Simulation summary

[hybrid DFT (HSE06)] KNaCaSiS4 (P21, monoclinic): formation energy = -1.4 eV/atom
[DFT (r2SCAN)] Hf3B4Se (P-6m2): shear modulus μ = 181 GPa, E = 422 GPa
[DFT (r2SCAN)] CoAlSi6 (R-3): formation energy = 0.0 eV/atom
[DFT (r2SCAN)] Ca2CrHf4V2Si3O24 (C2, monoclinic): shear modulus μ = 48 GPa, E = 126 GPa
[hybrid DFT (HSE06)] NbSbO5 (P-1): volume = 12 A^3/atom
[DFT (r2SCAN)] (11-20)-oriented Ba2BiNbO6 surface (R-3, rhombohedral) (remark: may be polar): E_surf = 1.1 J m-2
[DFT (r2SCAN)] NbW3 (Immm, orthorhombic): volumetric mass density = 16.38 g/cm³, ΔE vs. competing phases = 11 meV per atom, atomization energy per atom = 7.64 eV/atom, Fermi-level density of states = 0.38 per eV per atom
[DFT (r2SCAN)] Mg4NiGe (P4/nbm, tetragonal): shear modulus μ = 37 GPa, E = 92 GPa
[anisotropic Eliashberg theory in r2SCAN] Ti7N8 (Fm-3m, cubic), spin-orbit: if heavy: anisotropic Migdal–Eliashberg critical temperature Tc (r²SCAN, SOC-corrected where applicable) = 5.0 K
[DFT (r2SCAN)] GaAlSi2As2 (P3m1, trigonal), temperature: 300: lattice thermal conductivity along the c axis at room temperature (BTE, r2SCAN) = 34.19 W/(m·K)
[DFT (r2SCAN)] Ba8MnGe (P4/nmm, tetragonal): volumetric mass density = 3.61 g/cm³, atomization energy per atom = 2.50 eV/atom, Fermi-level density of states = 0.52 per eV per atom
[Boltzmann equation in PET-MAD, on a structure that the potential relaxed and DFT didn't] ordered Cd0.75Zn0.25S (P-43m, cubic), temperature: 300: mean phonon thermal conductivity κph at room temperature from the Peierls-Boltzmann equation with a learned interatomic potential = 10.04 W/(m·K), lattice contribution to the thermal conductivity at room temperature, maximum over all directions (Boltzmann transport, machine-learnt potential) = 10.04 W/(m·K), Boltzmann-transport lattice thermal conductivity κl along the poorest-conducting direction at room temperature from a machine-learned force field = 10.04 W/(m·K), ratio of maximum to minimum directional lattice thermal conductivity at room temperature from the Boltzmann transport equation with a machine learning interatomic potential = 1.00, MLIP-BTE average κ_lat at room temperature with no isotope scattering = 10.50 W/(m·K), mean frequency-normalised phonon linewidth at room temperature from MLIP-based Boltzmann transport = 0.89 %
[an index that was given by hand] Ta4C3S2 (P-3m1, trigonal), gap: HSE06, wavelength: 248, period: 100, width: 30, height: 150 (remark: with an index that was given by hand): wire-grid extinction ratio (ER) at λ = 248 nm = 55.7 dB, optical transmission through the wire-grid polarizer (WGP) at 248 nm = 41 %, film refractive index at 248 nm = 2.78, film k at 248 nm = 1.65
[DFT (r2SCAN)] LaMg12 (I4/mmm), (001) surface: E_surf = 0.8 J m-2
[Boltzmann equation in r2SCAN+rVV10] ordered Hg0.25Cd0.75Se (P-4m2, tetragonal): r2SCAN BTE coherent share of κ_lat at room temperature = 11.98 %, lattice thermal conductivity anisotropy ratio κ_max/κ_min at room temperature (BTE, r2SCAN) = 1.58, smallest eigenvalue of the κL tensor at room temperature (r2SCAN-BTE) = 0.62 W/(m·K), mean fractional phonon linewidth ⟨Γ/ω⟩ at room temperature from vdW-corrected r²SCAN = 5.0 %, orientation-averaged phonon thermal conductivity at room temperature from r²SCAN Boltzmann transport calculations = 0.85 W/(m·K)
[DFT (r2SCAN)] NaAuO2 (C2/m): bulk modulus = 71 GPa
[DFT (r2SCAN)] Li5Si2B12 (P-1, triclinic): bulk modulus = 102 GPa
[Boltzmann equation in r2SCAN] YTa3O6 (P63/mcm, hexagonal), temperature: 300: lattice thermal conductivity (κxx + κyy + κzz)/3 at room temperature in r2SCAN = 29.2 W/(m·K), smallest eigenvalue of the κL tensor at room temperature (r2SCAN-BTE) = 9.87 W/(m·K), lattice thermal conductivity anisotropy ratio κ_max/κ_min at room temperature (BTE, r2SCAN) = 3.94, mean relative phonon linewidth at room temperature (BTE, r2SCAN) = 0.47 %, r2SCAN BTE coherent share of κ_lat at room temperature = 0.78 %
[DFT (r2SCAN)] La5Bi2O12 (C2/m): net magnetization = 0.0 μ_B/atom
[derived from AMSET without the carriers' screening of phonons (r2SCAN's bands fitted to HSE06's, with spin-orbit coupling), and from the phonons' Boltzmann equation (r2SCAN+U)] Ag3Cu8AuO6 (C2/m, monoclinic): figure of merit zT at 600 K and optimal electron doping, with κl scaled from its 300 K value = 0.47
[r2SCAN+DMFT at 600 K with a fixed double counting, paramagnetic, from the conductivity under 0.5 eV] L10 MnPd, double counting: fixed, bands: r2scan, kelvin: 600, wavelength: 5000: plasma energy ħω_p from σ1(ω) below 0.5 eV in dynamical mean-field theory = 3.94 eV
[DFT (r2SCAN)] (0001)-oriented V2CH surface (R-3m, rhombohedral): work function = 4.7 eV
[DFT (r2SCAN)] Cs2Sc(HPO3)2F (P-3m1, trigonal): formation energy = -2.4 eV/atom
[r2SCAN+rVV10] Y3ZrO6 (R-3, rhombohedral): volume = 14 A^3/atom
[harmonic phonons in HSE06 (as a correction to r2SCAN's)] Be3SiO5 (P21, monoclinic): ⟨ωph⟩ (HSE06) = 601 1/cm, HSE06 zero-point energy = 111.8 meV per atom, minimum phonon frequency over cell-doubling q-points from HSE06 (negative values denote imaginary frequencies) = 74 1/cm, highest phonon frequency calculated with HSE06 = 1151 1/cm
[r2SCAN+DMFT at 600 K with no U on the anions] ilmenite-type NiMnO3, double counting: following, bands: r2scan, kelvin: 600, wavelength: 633: paramagnetic band gap in the DMFT optical calculation = 1.8 eV, absorption coefficient at a wavelength of 633 nm from dynamical mean-field theory = 4.0 per μm, DMFT solar absorptance of a 200 nm film = 37 % [expt.: NiMnO3 (rhombohedral, R-3): band gap = 2.2 eV (nanostructure, UV-visible absorption)]
[DFT (r2SCAN)] BaLaLuTiO6 (Pc, monoclinic): bulk modulus = 161 GPa
[r2SCAN+rVV10] GeRuS (Pmn21, orthorhombic): volume = 16 A^3/atom
[Boltzmann equation in PET-MAD, on a structure that the potential relaxed and DFT didn't] BaPtO3 (P63cm), temperature: 300: relative coherence contribution to the lattice thermal conductivity at room temperature (BTE, machine-learned potential) = 4.33 %, Γ_4ph/Γ_total of heat-carrying modes (300 K, BTE, ML potential) = 5.4 %, cutoff MFP giving half of the total lattice thermal conductivity at room temperature by the BTE with a machine-learned force field = 28.2 nm, lattice contribution to the a-axis thermal conductivity at room temperature (MLFF + BTE) = 2.38 W/(m·K), phononic thermal conductivity κph parallel to the crystallographic b axis at room temperature from the BTE with a machine learning potential (MLP) = 2.38 W/(m·K), c-axis lattice thermal conductivity at room temperature from the Boltzmann transport equation with a machine-learned potential = 26.46 W/(m·K)
[DFT (PBEsol)] LiPtGa (P-3m1, trigonal): shear modulus μ = 43 GPa, E = 115 GPa
[r2SCAN0] Lu4Be3O9 (Pnn2, orthorhombic): calculated minimum direct band gap = 7.03 eV, volumetric mass density = 7.47 g/cm³, ΔE vs. competing phases = 169 meV per atom
[r2SCAN+rVV10] ordered Sn0.5Ge0.5Te (Cm, monoclinic): formation energy = -0.2 eV/atom